Simulation summary

compound, space group, system, expt., functional, remark, result
tetragonal Pb2SnZrS2O4, I4/m, -, -, DFT-PBE, -, theoretical smallest valence-to-conduction band gap at the same k-point 0.981 eV
tetragonal GeScGaS4, I-4m2, -, -, DFT-PBE, -, ρ 3.746 g/cm3; average nearest-neighbor distance 2.527 Å; length of lattice vector a 5.211 Å; length of lattice vector c 10.30 Å; mean distance between the scandium site and the 6 closest atoms 2.588 Å
rhombohedral Mg2SnSiO6, R3, fixed Mg2GeSiO6 cell, -, DFT (r2SCAN), -, theoretical smallest valence-to-conduction band gap at the same k-point 4.677 eV
orthorhombic PbZnSeTe, Pmm2, -, -, PET-OMat-S+D3(BJ) (machine-learned potential), -, heat of formation -0.3 eV atom⁻¹
monoclinic CdSbS2Br, C2/m, -, -, PBE+D3(BJ), doubtful: it includes the strain energy of another functional's geometry, heat of formation -0.7 eV atom⁻¹
TiVO4, P21/c, -, -, DFT-PBEsol, -, cell volume per atom 10 Å3/atom
rhombohedral BaAl2HfO6, R32, -, -, RPBE, doubtful: it includes the strain energy of another functional's geometry, heat of formation -2.8 eV atom⁻¹
trigonal FeIrNi2, P-3m1, fixed FeCoNi2 cell, -, DFT-PBE, -, "density of states within about 0.2 eV of the Fermi energy 1.268 states/eV per atom; Fermi-surface average of vF 2.598 10⁵ m/s; electron spin polarization in an energy window around EF -22.69 %; maximum site-projected spin moment 2.479 μB; Drude ħω_p (rms average over x, y and z) 5.861 eV; free-carrier plasma energy in the ab plane 6.691 eV"
boron arsenide, -, sheet, -, HSE06@PBE, -, theoretical energy gap 1.2 eV
rhombohedral PbSnPAs, R3m, -, -, DFT-PBE, -, density of states within about 0.2 eV of the Fermi energy 0.450 states/eV per atom; Fermi-surface average of vF 6.880 10⁵ m/s
chalcopyrite magnesium silicon nitride, I-42d, -, "MgSiN2 (Pna21): shear modulus = 113 GPa (powder), Young's modulus = 281 GPa (powder)", SevenNet-0 (machine-learned potential), -, VRH shear modulus G 87.01 GPa; Young's modulus E in the Hill approximation 223.6 GPa; C11 280.4 GPa; C12 115.8 GPa; C13 148.9 GPa; C33 188.9 GPa
W3Hf5Si6Ge2, Pmm2, +2.4% uniaxial strain along [010], -, DFT-PBEsol, -, length of lattice vector a 3.165 Å; lattice constant b 8.299 Å; length of lattice vector c 10.06 Å; ρ 11.05 g/cm3; average nearest-neighbor distance 2.659 Å; shortest Ge–neighbor distance in the first coordination shell 2.620 Å
triclinic Na7LiB4O10, P1, +1% isotropic strain within the (001) plane, -, DFT-PBE, -, d_max from Li to its first coordination shell 2.394 Å; strain perpendicular to the (001) plane -0.922 %
hexagonal WMoSe2Te2, P-6m2, uniaxial strain ∥ [1-100]: +0.75%, -, PBE+rVV10L, doubtful, hole effective mass mh* harmonically averaged over directions 0.966 m_e
orthorhombic MnCoPt2O6, Cmmm, -, -, DFT (r2SCAN), -, magnetic moment 0.0 Bohr magnetons per atom
hexagonal CoCu, P-6m2, -, -, DFT (LDA), -, magnetic moment 0.8 Bohr magnetons per atom
trigonal PbCdTe2, P3m1, -, -, MACE-MPA-0 (machine-learned potential), -, lowest optical phonon frequency at Γ (imaginary shown as negative) 17.94 1/cm
Co5Ge2Si3, C2/m, +1.5% biaxial strain in the (001) plane, -, DFT-PBEsol, -, d_max from Ge to its first coordination shell 2.718 Å; strain perpendicular to the (001) plane -1.702 %
rhombohedral AgCu2Co2, R3m, -, -, DFT-PBE, -, cell volume per atom 13 Å3/atom
orthorhombic SiGe, Imm2, -, -, DFT-PBEsol, -, electron effective mass m* 0.26 m_e
In3ScAl2N6, P31m, -1.6% uniaxial strain along [11-20], -, AM05, -, hole effective mass mh* harmonically averaged over directions 0.518 m_e; strain energy Es 1.784 meV/atom; uniaxial stress σ (positive in tension) -2.592 GPa
HfZrTiSiO8, I-4m2, +1.6% biaxial strain in the (001) plane, -, DFT-PBE, -, strain energy Es 5.817 meV/atom; mean in-plane stress σ∥ (positive = tensile) 5.095 GPa
CdZnS2, P3m1, +1.2% biaxial strain in the (0001) plane, -, AM05, -, strain energy Es 1.769 meV/atom; mean in-plane stress σ∥ (positive = tensile) 1.330 GPa
TiSSe, -, sheet, -, DFT (r2SCAN), doubtful, work function 5.5 eV
MnFeCo6, P4/mmm, +1.2% biaxial strain in the (100) plane, -, DFT-PBEsol, doubtful, magnetic moment 1.3 Bohr magnetons per atom
Nb2CS MAX phase, P63/mmc, -, -, PET-OMAD-S (machine-learned potential), -, cell volume per atom 13 Å3/atom
monoclinic Zn2SiGeN4, Pc, -, -, MACE-MPA-0 (machine-learned potential), -, cell volume per atom 11 Å3/atom
orthorhombic W2MoN3, Amm2, +1.5% isotropic strain within the (010) plane, -, DFT-PBE, doubtful, strain energy Es 10.32 meV/atom
trigonal ZrSi3C2Ge2, P3m1, -, -, rev-vdW-DF2, -, heat of formation 0.1 eV atom⁻¹
half-Heusler HfNiSi, -, -, -, DFT-PBEsol, without LO-TO splitting, highest optical phonon frequency at Γ 307 1/cm
tin diselenide, -, sheet, -, DFT-PBE, -, average nearest-neighbor distance 2.789 Å; thickness excluding van der Waals radii 3.452 Å; length of lattice vector a 3.795 Å; mean distance between the tin site and the 6 closest atoms 2.789 Å
Ba2Si3Ge, P-1, -, -, SevenNet-0 (machine-learned potential), -, VRH shear modulus G 13.59 GPa; Young's modulus E in the Hill approximation 36.63 GPa; Γ-point frequency of the computational cell's topmost phonon branch 328.3 1/cm; relative energy E_rel (reference: Imm2 ordering) -15.07 meV/atom